| formula | symmetry | system | expt. | functional | remark | result |
|---|---|---|---|---|---|---|
| Fe5IrSi2 | P-4m2 | - | - | SevenNet-l3i5 (machine-learned potential) | - | elastic constant C44 107.8 GPa; Poisson's ratio (Hill average) 0.405; longitudinal speed of sound in a polycrystal 6.027 km/s; transverse speed of sound in a polycrystal 2.413 km/s; elastic Debye temperature 362.0 K |
| θ-Al2Cu | I4/mcm | - | - | HSE06 hybrid DFT | - | density of states within about 0.2 eV of the Fermi level 0.266 states/eV per atom |
| Ti15Ru | Pm-3m | - | - | SG4 | - | energy of formation -0.03 eV per atom |
| Rb2CdTiO4 | I-4 | constrained to the K2CdTiO4 lattice | - | r2SCAN meta-GGA | - | bulk modulus 62 GPa |
| CH2ClI | Pna21 | - | - | rVV10 | - | mean electron mass 1.21 electron masses |
| CsNa2Sb | Fm-3m | - | - | GGA-PBEsol | - | mean electron mass 0.27 electron masses |
| AuCu2Mg | I-4m2 | - | - | PET-MAD-S 1.6 (machine-learned potential) | - | elastic constant C44 65.47 GPa; Poisson's ratio (Hill average) 0.343 |
| Hf4TiSe8Te2 | P3m1 | - | - | rev-vdW-DF2 | - | density of states within about 0.4 eV of the Fermi level 0.284 states/eV per atom |
| Cr3Si | Fm-3m | - | Cr3Si (Pm-3n): formation enthalpy -30 kcal/mol, or -0.325 eV/atom (298 K) | DFT-LDA | - | energy of formation -0.17 eV per atom |
| Cs2AuBi | Cmcm | +3% (001) biaxial strain, out-of-plane dimension fixed | - | PET-OMat-S (machine-learned potential) | - | energy relative to the unstrained cell 6.570 meV/atom; mean in-plane stress, positive in tension 0.688 GPa |
| La | I4/mmm | - | La (Fm-3m): volume 37.13 Å³/atom (diffraction) | r2SCAN meta-GGA | - | volume 36.9 Å³ per atom |
| Ti4Ru2NiAl9 | P4mm | under uniaxial strain of +2% in the [001] direction | - | r2SCAN meta-GGA | - | density of states within about 0.4 eV of the Fermi level 0.640 states/eV per atom; energy relative to the unstrained cell 1.934 meV/atom; uniaxial stress, positive in tension 2.389 GPa |
| MgHgSi2As4 | Fmm2 | - | - | HSE06 hybrid DFT | - | computed band gap 0.58 eV |
| LiOsF6 | R-3 | - | - | r2SCAN meta-GGA | - | largest spin moment on one atom 2.286 μB |
| Mg2Hg3Zn2S7 | R3m | - | - | SevenNet-0 (machine-learned potential) | without LO-TO splitting | top optical phonon 331 cm⁻¹ |
| lithium metasilicate (Li2SiO3) | Cmc21 | - | refractive index 1.604 (greatest principal value) | GGA-PBEsol | - | lowest optical phonon at the zone centre (negative if imaginary) 202.2 cm⁻¹; mean electronic relative permittivity 2.722; long-wavelength refractive index (mean over directions) 1.650 |
| GaAlO3 | P2/m | - | - | r2SCAN meta-GGA | - | mean electron mass 0.41 electron masses |
| TlAlPAs | I41md | - | - | LDA (VWN) | - | density of states within about 0.2 eV of the Fermi level 0.406 states/eV per atom |
| Mg2ZnTe3 | Immm | - | - | SevenNet-0 (machine-learned potential) | - | volume 25.9 Å³ per atom |
| Al7PSb6 | I-4m2 | - | - | HSE06 hybrid DFT | - | energy of formation -0.31 eV per atom |
| KRbSn2O3 | R-3m | - | - | rSCAN | - | hole mass (harmonic mean over directions) 0.230 m_e |
| iron(III) bromide (FeBr3) | R-3 | - | ordered moment 4.9 μB (single crystal, for Fe, 4.8 K, single-crystal neutron diffraction) | LDA+U | - | largest spin moment on one atom 3.883 μB |
| WFeNi6 | P4/mmm | at a pressure of 5 GPa | - | EAM (force field) | - | volume 11.1 Å³ per atom |
| PdGa2F8 | C2/m | at 2 GPa | - | HSE06 hybrid DFT | - | computed smallest direct gap 2.839 eV |
| Ge3Si6C5 | R3m | at a pressure of 2 GPa | - | r2SCAN+rVV10 | - | change in volume -1.699 % |
| radium oxide (RaO) | P63mc | - | - | GAM | - | volume 30.0 Å³ per atom |
| V4RhPt | F-43m | +3.6% equibiaxial strain in (001) | - | r2SCAN meta-GGA | - | density of states within about 0.2 eV of the Fermi level 0.824 states/eV per atom; mean in-plane stress, positive in tension 8.627 GPa |
| CrB-type tungsten monoboride | - | under uniaxial strain of +1.6% in the [010] direction | - | GGA-PBEsol | - | density of states within about 0.2 eV of the Fermi level 0.415 states/eV per atom; mean Fermi velocity 6.545 10⁵ m/s; energy relative to the unstrained cell 2.804 meV/atom; uniaxial stress, positive in tension 5.135 GPa |
| Cd3Zn5Se4Te4 | R3m | - | - | Stillinger-Weber (force field) | - | lowest optical phonon at the zone centre (negative if imaginary) 22.82 cm⁻¹ |
| Pb2VO4 | I4/mmm | - | - | optB86b-vdW | - | density of states within about 0.2 eV of the Fermi level 0.308 states/eV per atom; spin polarisation near the Fermi level 86.25 %; largest spin moment on one atom 0.919 μB |
| Cs2LiYI6 | Fm-3m | - | - | TASK | - | computed band gap 4.35 eV |
| Cu2TeSe6 | P-31m | - | - | GGA-PBEsol | without LO-TO splitting | top optical phonon 184 cm⁻¹ |